VInAsF6 (space group P3)
functional: PBEsol
remark: doubtful
electron effective mass: 1.36 m₀

Sr4BrCl7 (space group Pm)
functional: r²SCAN
electron effective mass: 0.41 m₀

MgHgZn3Se5 (space group R3m)
functional: PBEsol
elastic stiffness constant C13: 37.97 GPa
elastic stiffness constant C33: 102.8 GPa
elastic stiffness constant C44: 17.94 GPa
Poisson's ratio (Voigt–Reuss–Hill average): 0.336
longitudinal sound velocity v_l (polycrystalline): 3.911 km s⁻¹
S-wave velocity of the polycrystalline material: 1.945 km s⁻¹

CsScSe2 (space group R-3m)
functional: TASK
calculated E_g: 2.41 eV

BeAg2SnTe4 (space group I-42m)
functional: PET-OMAD-S (machine-learned potential)
remark: without LO-TO splitting
highest optical phonon frequency at Γ: 456 cm⁻¹

Ti2Ru (space group P4/mmm)
functional: r²SCAN
E_form: -0.56 eV/atom

RuCuZn2 (space group P4/mmm)
functional: PBEsol
electron-phonon resistivity at 300 K: 7.6 micro-ohm cm

Si3O4 (space group P2_1/c)
functional: rVV10
min. optical phonon freq. at Γ (imag. as negative): 142.8 cm⁻¹

WRu2Cu (space group Pmmm)
functional: r2SCAN+D3(BJ)-ATM
V/N: 13.6 A^3/atom

Ag2B2SeTe3 (space group C2)
functional: HSE06
V/N: 22.8 A^3/atom

In5AlAs6 (space group P3m1)
functional: LDA
E_form: -0.23 eV/atom

stannite Cu2ZnGeS4 (space group I-42m)
functional: HISS
calculated E_g: 2.16 eV
experimental value: band gap 2.25 eV (stannite, 300 K, direct)

HfNbN2 (space group P-6m2), periodic 3/3 multilayer
functional: PBEsol
V/N: 10.9 A^3/atom

SnGe3S4 (space group Pm), -1.2% biaxial strain parallel to (001)
functional: rVV10
remark: without LO-TO splitting
highest optical phonon frequency at Γ: 299 cm⁻¹

MgZnSe2 (space group P3m1)
functional: PBEsol
B_0: 55 GPa

Sr2ZrNbO6 (space group Pm), in the unit cell of Sr2ZrTiO6
functional: PBEsol
density of states within about 0.2 eV of the Fermi energy: 0.359 states/eV per atom

Hf2SnS3Se3 (space group P3m1), ε_biax = +3% in the (0001) plane, all other strains zero
functional: rVV10
min. optical phonon freq. at Γ (imag. as negative): 16.06 cm⁻¹

baddeleyite-type TiO2 (space group P21/c)
functional: DD-r2SCANH
calculated E_g: 3.97 eV
experimental value: TiO2 (anatase, I41/amd): band gap 3.14 eV (powder, single-beam photoacoustic spectroscopy)

Rh2PdAuNi4Ge4 (space group I4mm), -0.8% biaxial strain in the (001) plane
functional: PET-OMAD-S (machine-learned potential)
min. optical phonon freq. at Γ (imag. as negative): 64.24 cm⁻¹

SrPt2Hg3 (space group P6/mmm), +1.12% shear strain between [0001] and [11-20]
functional: BLYP
density of states within about 0.2 eV of the Fermi energy: 0.411 states/eV per atom
strain energy: 0.195 meV/atom
shear stress τ: 0.201 GPa

Ga2AlNAs2 (space group Cm)
functional: PET-OMat-S (machine-learned potential)
min. optical phonon freq. at Γ (imag. as negative): 83.50 cm⁻¹

SiGe (space group R3m)
functional: HSE06
calculated direct gap E_g,dir: 1.475 eV

MgCdO2 (space group R3m), at 8 GPa
functional: r²SCAN
(V − V_0)/V_0: -6.246 %

AlB4N4P (space group R3m), +1.2% [11-20]/[1-100] shear strain
functional: r²SCAN
mean distance to the closest neighbouring atom: 1.624 Å
minimum first-shell distance around Al: 1.777 Å
longest Al–X distance (X = first-shell neighbor): 1.890 Å